DFT results

## Ga5P4As [R3m], using the Ga5P4Sb cell parameters
r²SCAN+SOC results
calculated band gap: 1.38 eV
experiment: unstrained GaP0.8As0.2 (alloy, F-43m): band gap = 2.06 eV (polycrystal, indirect, photovoltaic and luminescence)

## Al5PAs4 [I-4m2]
WC results
calculated band gap: 1.37 eV

## CoSi2 (cobalt disilicide) [I4/mcm], at 6 GPa
r2SCAN results
remark: without LO-TO splitting
highest zone-center phonon frequency: 464 cm-1

## In3AuBa2 [Cm]
r²SCAN+SOC results
calculated band gap: 0.00 eV

## monoclinic dicopper tin trisulfide, -1% [001] uniaxial strain
HSE06 results
calculated band gap: 0.54 eV

## Au3SbSeTe3 [R3m]
r2SCAN results
density: 9.011 g/cm³
mean distance to the nearest neighbour: 2.641 Å
lattice constant a: 8.429 Å
lattice constant c: 10.55 Å
mean distance from the Sb site to its 10 nearest neighbours: 3.073 Å

## NaAg2AlF6 [R-3]
r2SCAN results
calculated smallest direct gap: 3.142 eV

## HfMoS3Te [P3m1], at 4 GPa
HSE06+D3(BJ) results
calculated band gap: 0.00 eV

## NaTl-type lithium aluminide
r²SCAN+D3(BJ)-ATM results
volume: 15.6 Å³/atom

## AlP (aluminum phosphide) [P42/mnm]
GFN1-xTB (tight binding) results
volume: 22.5 Å³/atom

## LiAuNb [Cmme]
SG4 results
calculated band gap: 0.00 eV

## NbTa2K3O9 [Cmmm]
HSE06 results
lattice constant a: 5.635 Å
lattice constant b: 16.91 Å
lattice constant c: 3.985 Å
density: 6.266 g/cm³
mean distance to the nearest neighbour: 2.155 Å

## AgCsCl2 [P4/nmm]
r2SCAN results
volume: 31.6 Å³/atom
experiment: AgCsCl2 (Cmcm): volume = 29.84 Å³/atom (diffraction)

## MgCN2 (magnesium cyanamide) [R-3m], -2.4% [11-20] uniaxial strain
HSE06+BSE results
binding energy of the lowest direct exciton: 1.512 eV
refractive index at 589 nm with excitons: 1.942

## KTe (dipotassium ditelluride) [Pbam]
r2SCAN results
volume: 36.1 Å³/atom
experiment: KTe (P63/mmc): volume = 42.70 Å³/atom (diffraction)

## Si3C [P3m1], at 20 GPa
CHGNet 0.3.0 (machine-learned potential) results
volume: 11.7 Å³/atom

## HgZn2Mg3S6 [P3m1]
r2SCAN results
hole mass (harmonic mean over directions): 0.572 m_e

## LuMoO4I [C2/m]
PET-MAD-S 1.6 (machine-learned potential) results
remark: without LO-TO splitting
highest zone-center phonon frequency: 919 cm-1

## ZnHgMgSe3 [P3m1], (11-20)-plane biaxial strain: -1%
HSE06 results
remark: without LO-TO splitting
highest zone-center phonon frequency: 299 cm-1

## epsilon-dititanium nitride
PBEsol results
lattice constant a: 4.903 Å
lattice constant c: 3.003 Å
density: 5.049 g/cm³
mean distance to the nearest neighbour: 2.058 Å
shortest distance from Ti to its first shell of neighbours: 2.058 Å
longest distance from Ti to its first shell of neighbours: 2.059 Å
experiment: a = 4.945, c = 3.034 Å (database), density = 4.91 g/cm³ (X-ray density)

## Pd3Zn2Sr [P6/mmm]
AM05 results
volume: 17.8 Å³/atom

## SnMnNa2S4 [I-4], +3% biaxial strain parallel to (001), zero out-of-plane strain
r²SCAN+rVV10 results
remark: doubtful: it relaxed to a cell whose proportions differ from the given one's by over 8%
largest spin moment on one atom: 4.365 μB
energy relative to the unstrained cell: 12.07 meV/atom
mean in-plane stress, positive in tension: 2.436 GPa

## CdMgTe2 [P-4m2]
r2SCAN results
volume: 34.5 Å³/atom

## SrMgZnAgSi2 [Cm]
PBEsol results
density: 4.766 g/cm³
mean distance to the nearest neighbour: 2.650 Å
mean distance from Ag to its 7 nearest neighbours: 2.679 Å
mean distance from Zn to its 7 nearest neighbours: 2.781 Å

## hexagonal gadolinium oxysulfide [P-3m1]
r2SCAN results
net magnetic moment: 2.80 μB/atom

## Zn4Cd3Se7 [R3m], (0001)-plane biaxial strain: -2%
HSE06 results
lattice constant a: 4.073 Å
lattice constant c: 72.87 Å
density: 5.481 g/cm³
mean distance to the nearest neighbour: 2.503 Å
shortest distance from Cd to its first shell of neighbours: 2.596 Å
longest distance from Cd to its first shell of neighbours: 2.640 Å

## InZnLaCa [Imm2]
PBEsol results
volume: 26.8 Å³/atom

## GaHfAs [P4/nmm]
r²SCAN+SOC results
formation energy: -0.65 eV/atom

## CaC4Se4 [I41/amd]
HSE06 results
calculated band gap: 1.71 eV

## Ga5N2PAs2 [Cm]
PET-OMat-S (machine-learned potential) results
formation energy: -0.21 eV/atom

## Sc4TiO8 [C2/m], +0.75% biaxial strain in the (010) plane
r2SCAN results
longest distance from O to its first shell of neighbours: 2.395 Å
strain normal to the (010) plane: -0.346 %

## YScIn2N4 [P4mm], -1% biaxial strain in the (001) plane
SevenNet-l3i5+D3(BJ) (machine-learned potential) results
lowest optical phonon at the zone centre (negative if imaginary): 104.4 cm⁻¹